Calculated properties

Within HLE17, the neutral Zn vacancy (site 1 of 2) in CdZn2O3 (P21, No. 4) (24-atom supercell) is found to have a calculated largest eigenvalue gap in the neighborhood of the Fermi level of 1.392 eV and a calculated HOMO-LUMO gap of 0.023 eV.
The (10-10) surface plane of La2Pd6Al (P-3m1, No. 164) (14.9 Å thick layer) was studied in DFT-HSE06 (remark: doubtful: it includes the strain energy of another functional's geometry), where its surface energy γ equals 1.3 J/m².
Within r2SCAN+D3(BJ)-ATM, an O atom occupying a S lattice site (site 4 of 4) in Sc5S7 (C2/m, No. 12) (1 in every 21 substituted) is found to have a density of states within about 0.4 eV of the Fermi energy of 0.233 states/eV per atom.
A neutral As interstitial in ordered In0.25Ga0.75P0.5As0.5 (R3m, No. 160) (48-atom supercell) was studied in DFT-HSE06 (remark: doubtful), where its calculated largest eigenvalue gap in the neighborhood of the Fermi level equals 0.320 eV.
Within r2SCAN+rVV10, LiMgCl2Br (P21/m) is found to have a cell volume per atom of 22 Å³ per atom.
A Se atom occupying an O lattice site (site 1 of 2) in Ca2ZrPbO6 (R3, No. 146) (1 in every 24 substituted) was studied in DFT (LDA) (remark: doubtful: it includes the strain energy of another functional's geometry), where its substitution energy E_sub equals 5.1 eV.
Within DFT-r2SCAN, the (0001) surface plane of CmCl3 (P63/m, No. 176) (10.3 Å thick layer) is found to have a VBM depth below vacuum of 7.1 eV.
The (10-10) surface plane of AuCuSn2 (P-3m1, No. 164) (7.3 Å thick layer) was studied in DFT-r2SCAN, where its surface energy γ equals 0.7 J/m².
Ba2N (R-3m, No. 166) was studied in DFT-r2SCAN, where its cell volume per atom equals 35 Å³ per atom. As measured, it has a volume of 35.03 Å³/atom (293 K, diffraction).
S substituting for B (site 4 of 4) in TiNb3B4 (Pmm2) (1 in 16) was studied in PET-OMat-S (machine-learned potential), where its substitution energy E_sub equals 1.0 eV.
Within DFT-HSE06, a neutral Cu antisite on the La site in BaLa4FeCu4O13 (P4/m, No. 83) (46-atom supercell) (remark: doubtful) is found to have a total spin moment m_s of the cell of 8 μ_B and a maximum spin magnetic moment on a single atom of 4.132 μ_B.
Within DFT-r2SCAN, an Ir atom occupying a Co lattice site (next to 5 Si and 3 V) in VCo2Si3 (R3m, No. 160) (1 in every 8 substituted) is found to have a cell parameter a of 3.797 Å, a c of 19.00 Å, an average nearest-neighbor distance at the 8-coordinate dopant site of 2.433 Å and a lattice volume change on a per-atom basis of 2.572 %.
A P atom occupying a Ga lattice site in chalcopyrite CuGaS2 (I-42d, No. 122) (1 in every 8 substituted) was studied in r2SCAN+rVV10, where its substitution energy E_sub equals 3.4 eV.
Within PBEsol+DMFT, Nb2Ni (C2/m, No. 12) is found to have a max. long-lived d moment (PM state) of 0.103 μ_B, a maximum instantaneous local moment of a d shell of 1.740 μ_B and a quasiparticle mass enhancement of 1.203.
Within BEEF-vdW, Ti3TaNb (C2/m, No. 12) (remark: doubtful: it includes the strain energy of another functional's geometry) is found to have a heat of formation of 0.1 eV/atom.
A Nb atom occupying a Ca lattice site in cubic inverse perovskite Ca3GeO (1 in every 21 substituted) was studied in DFT-HSE06, where its calculated largest eigenvalue gap in the neighborhood of the Fermi level equals 0.421 eV, its calculated HOMO-LUMO gap equals 0.421 eV, its total spin moment m_s of the cell equals 3 μ_B and its maximum spin magnetic moment on a single atom equals 1.698 μ_B. When undoped Ca3GeO (Imma) is measured, the band gap is 0.8 eV (powder, diffuse reflectance).
Within DFT-r2SCAN, ZrRhAs (F-43m) is found to have a calculated bandgap of 1.5 eV.
Within DFT-PBEsol, a neutral Ac antisite on the K site in KAcSeTe (R3m, No. 160) (relative to the pure elements, supercell of 28 atoms) is found to have a formation energy of 0.1 eV.
The (110) surface of Hf2MoPd (P4/mmm) (4.7 Å film) was studied in r2SCAN+SOC (remark: doubtful: it includes the strain energy of another functional's geometry), where its surface energy γ equals 2.1 J/m².
Within DFT-HSE06, a (001)-oriented slab of Ca2In2Bi3 (approximately 10 Å in thickness, {0001}-oriented in the parent hexagonal frame, gallium in place of the outermost indium) is found to have a density of states within about 0.2 eV of the Fermi energy of 0.404 states/eV per atom.
Sr2La4Sn3O2 (I4/mmm) was studied in MACE-MPA-0 (machine-learned potential) (remark: without LO-TO splitting), where its maximum zone-center phonon frequency (no LO-TO splitting) equals 233 cm⁻¹.
MgZr3N4 (I4/mmm) was studied in BEEF-vdW, where its density of states within about 0.4 eV of the Fermi energy equals 0.223 states/eV per atom.
The neutral Ti vacancy in Zr3Ti3GeSi2 (P31m, No. 157) (27-atom supercell) was studied in optB86b-vdW, where its density of states within about 0.4 eV of the Fermi energy equals 0.899 states/eV per atom.
Within PET-MAD-S 1.6 (machine-learned potential), Sc4RuAg3 (P4/mmm) is found to have a lowest zone-center optical phonon frequency (negative if imaginary) of 61.31 cm⁻¹.